GW (G0W0 from PBE) predicts that Hf1 S1 Se1 (P3m1) has a calculated direct gap E$_g$,dir of 2.476 eV.
CHGNet 0.3.0 (machine-learned potential) gives Hf1 O6 V1 Zr1 (P3m1) a wavenumber of the lowest-lying optical phonon at the Brillouin zone centre (negative if imaginary) of -189.2 cm-1.
MACE-MPA-0+D3(BJ) (machine-learned potential) gives Mo1 Se1 Te1 (R3m) (+3% biaxial strain in (0001), no Poisson relaxation) a strain energy E$_s$ of 20.29 meV/atom and a mean in-plane stress σ$_∥$ (positive = tensile) of 4.721 GPa.
MEAM (force field) predicts that Fe1 Mn1 Ni2 (Pmmm) ((001) plane strained biaxially by -3.6%) has a strain energy E$_s$ of 29.25 meV/atom and a mean in-plane stress σ$_∥$ (positive = tensile) of -11.42 GPa.
GGA-PBE predicts that Al1 As1 Bi1 In1 (Pmm2) has a wavenumber of the lowest-lying optical phonon at the Brillouin zone centre (negative if imaginary) of 39.13 cm-1.
optB88-vdW predicts that wurtzite cadmium(II) selenide (uniaxial strain ∥ [0001]: +1.5%) has a wavenumber of the lowest-lying optical phonon at the Brillouin zone centre (negative if imaginary) of 29.56 cm-1.
GGA-PBEsol gives hexagonal nickel monotelluride an a of 3.973 Å, a unit-cell parameter c of 5.174 Å, a density ρ of 8.748 g/cm3, a mean distance to the closest neighbouring atom of 2.610 Å, a shortest bond length from Ni to its first coordination sphere of 2.587 Å and a d$_{max}$ from Ni to its first coordination shell of 2.633 Å. As measured, it has a = 3.98 Å (hP4) and a density of 8.5 g/cm³ (NiAs type, X-ray density, X-ray powder diffraction).
PET-OMat-S (machine-learned potential) gives NiAs-type CrTe (P63/mmc) (+5.4% shear strain between [1-100] and [0001]) a strain energy E$_s$ of 5.591 meV/atom and a shear stress τ of 1.431 GPa.
AM05 predicts that Cu6InBi (Pmm2) has a N(E) within ~0.2 eV of E$_F$ of 0.273 states/eV per atom.
MACE-MPA-0 (machine-learned potential) predicts that Cl3 Li2 (R$\bar{3}$c) has an E$_{form}$ of -1.37 eV per atom.
MACE-MPA-0 (machine-learned potential) predicts that C1 Hf1 Ti1 (R3m) has a wavenumber of the lowest-lying optical phonon at the Brillouin zone centre (negative if imaginary) of 156.8 cm-1.
optB88-vdW gives Ir3NiGeSi3 (Pm) a N(E) within ~0.2 eV of E$_F$ of 0.294 states/eV per atom.
GGA-PBE predicts that Co1 Fe3 Pt4 (C2/m) (uniaxial strain ∥ [001]: +1%) has a calculated E$_g$ of 0.00 eV.
PET-OMat-S (machine-learned potential) predicts that Co (Fm-3m) (-1% uniaxial strain along [110]) has a volume of 10.8 Å³ per atom. When unstrained Co (Fm-3m) is measured, the volume is 11.17 Å³/atom (diffraction).
GGA-PBE gives Ir4 Sc1 Sr1 (F$\bar{4}$3m) a calculated E$_g$ of 0.00 eV.
r²SCAN gives TaW2Mo (C2/m) (C2/m order with 44% unlike pairs) an a of 5.509 Å, a unit-cell edge length b of 9.054 Å, a unit-cell parameter c of 2.778 Å, a density ρ of 16.39 g/cm3 and a mean distance to the closest neighbouring atom of 2.755 Å.
GGA-PBE gives LaYO$_3$ (lanthanum yttriate) (P3m1) (uniaxial strain ∥ [0001]: -0.75%) a volume of 15.2 Å³ per atom.
PET-OMAD-S+D3(BJ) (machine-learned potential) predicts that S (elemental sulfur) (P3$_2$21) ((0001) plane strained biaxially by +0.75%) has a wavenumber of the lowest-lying optical phonon at the Brillouin zone centre (negative if imaginary) of 38.30 cm-1.
GGA-PBEsol gives CdZnGe4O10 (Amm2) (on the lattice of CdZnSn4O10) a calculated E$_g$ of 0.00 eV.
PBE+U predicts that Ba1 Cr2 O8 P2 (P1) has an E$_{form}$ of -2.77 eV per atom.
r2SCAN+rVV10 predicts that Ba1 Ca1 Cr2 O6 (P4/mmm) (spin polarization neglected) has a calculated E$_g$ of 0.00 eV.
r²SCAN predicts that Al4 Cu3 Li1 O8 (C2) ((010) plane strained biaxially by -1.5%) has an electron band mass of 0.62 m0.
LDA predicts that Ga2 La1 O6 Y1 (I$\bar{4}$2m) has a calculated E$_g$ of 3.66 eV.
PET-OMAD-S (machine-learned potential) gives Al3In2P3Sb2 (Cm) a θ$_D$ from the mean sound velocity of 301.8 K.